dhcp Mg [P63/mmc], started as P63/mmc by DFT (PBEsol) -> volume per atom 22.6 Å³/atom
CSi$_{2}$ [Cm] by GFN1-xTB (tight binding) -> volume per atom 14.3 Å³/atom
HfNb2CN2 [C2/c] by PET-OMat-S (machine-learned potential) -> volume per atom 11.5 Å³/atom
InSnPBr [R3m] by optB88-vdW -> volume per atom 28.4 Å³/atom
MnFe2Pd4Ni5 [Pmm2] by DFT (PBEsol) -> volume per atom 12.3 Å³/atom
Hg$_{2}$Zn$_{5}$S$_{6}$Te [R3m] by PET-OMat-S (machine-learned potential) -> volume per atom 23.3 Å³/atom
ordered Hf$_{0.5}$Zr$_{0.25}$Ti$_{0.25}$O$_{2}$ [P$\bar{4}$2m], -2.4% biaxial strain parallel to (001) by MACE-MPA-0 (machine-learned potential) -> volume per atom 10.8 Å³/atom
Hf$_{2}$Zr$_{2}$C$_{3}$N [R$\bar{3}$m], -0.5% biaxial strain parallel to (0001) by r2SCAN meta-GGA -> volume per atom 12.5 Å³/atom
Hf$_{3}$NbO$_{8}$ [P$\bar{4}$m2], +1% biaxial strain parallel to (001) by PET-OMat-S (machine-learned potential) -> volume per atom 11.4 Å³/atom
CsAuO [Cmcm] by MACE-MPA-0+D3(BJ) (machine-learned potential) -> volume per atom 30.8 Å³/atom [experimental value: CsAuO (I4/mmm): volume 26.54 Å³/atom (diffraction)]
HfSi3O8 [C2/m] by PET-OMat-S (machine-learned potential) -> volume per atom 9.1 Å³/atom
ordered Ba$_{2}$Hf$_{1.5}$Zr$_{0.5}$O$_{5}$S [P4mm], -1% biaxial strain parallel to (001) by MACE-MPA-0 (machine-learned potential) -> volume per atom 16.6 Å³/atom